Calculated properties

1. Cr5B3 (I4/mcm), compare: mixture: RPBE V$_{RPBE}$ 9.34 Å³/atom, ΔE$_f$ (RPBE) -0.401 eV/atom [experiment: volume = 9.18 Å³/atom (diffraction), formation enthalpy = -248.9 kJ/mol (tetragonal, 298 K)]
2. SrCu (P6$_3$/mmc, No. 194), compare: elements: RPBE V$_{RPBE}$ 33.15 Å³/atom, ΔE$_f$ (RPBE) -0.120 eV/atom
3. Bi$_2$SnTe$_2$ (P$\bar{3}$m1, No. 164), compare: elements: RPBE V$_{RPBE}$ 37.22 Å³/atom, ΔE$_f$ (RPBE) -0.183 eV/atom
4. InZrS$_2$ (R3m, No. 160), compare: mixture: RPBE V$_{RPBE}$ 25.24 Å³/atom, ΔE$_f$ (RPBE) -1.089 eV/atom
5. BaCu (P6$_3$/mmc, No. 194), compare: elements: RPBE V$_{RPBE}$ 38.28 Å³/atom, ΔE$_f$ (RPBE) -0.097 eV/atom
6. LuMg$_2$Ga$_2$ (I4/mmm, No. 139), compare: mixture: RPBE V$_{RPBE}$ 21.79 Å³/atom, ΔE$_f$ (RPBE) -0.282 eV/atom
7. MgNi2Sn (Fm-3m), compare: unasked: RPBE V$_{RPBE}$ 15.21 Å³/atom, ΔE$_f$ (RPBE) -0.242 eV/atom [experiment: volume = 14.17 Å³/atom (diffraction)]
8. KCu$_2$Se$_2$ (I4/mmm, No. 139), compare: unasked: RPBE V$_{RPBE}$ 23.51 Å³/atom, ΔE$_f$ (RPBE) -0.494 eV/atom [experiment: KCu2Se2 (Fmmm): volume = 21.91 Å³/atom (diffraction)]
9. BaMo$_3$Te$_3$ (P6$_3$/m, No. 176), compare: mixture: RPBE V$_{RPBE}$ 27.54 Å³/atom, ΔE$_f$ (RPBE) -0.571 eV/atom
10. Cu2Sb (P4/nmm), compare: elements: RPBE V$_{RPBE}$ 17.21 Å³/atom, ΔE$_f$ (RPBE) 0.025 eV/atom [experiment: volume = 16.28 Å³/atom (diffraction), formation enthalpy = -2.75 kcal/mol]
11. RbKSn$_4$ (F$\bar{4}$3m, No. 216), compare: mixture: RPBE V$_{RPBE}$ 34.56 Å³/atom, ΔE$_f$ (RPBE) -0.120 eV/atom
12. CsCl-type LiAg (Pm$\bar{3}$m, No. 221), compare: structure: RPBE V$_{RPBE}$ 17.00 Å³/atom, ΔE$_f$ (RPBE) -0.221 eV/atom [experiment: volume = 15.90 Å³/atom (diffraction)]
13. ScCoSi2 (Cmcm), compare: mixture: RPBE V$_{RPBE}$ 15.31 Å³/atom, ΔE$_f$ (RPBE) -0.654 eV/atom
14. Heusler DyPd2Bi, compare: mixture: RPBE (remark: 4f levels left out) V$_{RPBE}$ 21.53 Å³/atom, ΔE$_f$ (RPBE) -0.724 eV/atom
15. Na$_2$Mg$_2$Br$_3$Cl$_3$ (R3, No. 146), compare: mixture: RPBE V$_{RPBE}$ 26.92 Å³/atom, ΔE$_f$ (RPBE) -1.604 eV/atom
16. LuHg$_8$Ga (R$\bar{3}$m, No. 166), compare: mixture: RPBE V$_{RPBE}$ 26.58 Å³/atom, ΔE$_f$ (RPBE) 0.178 eV/atom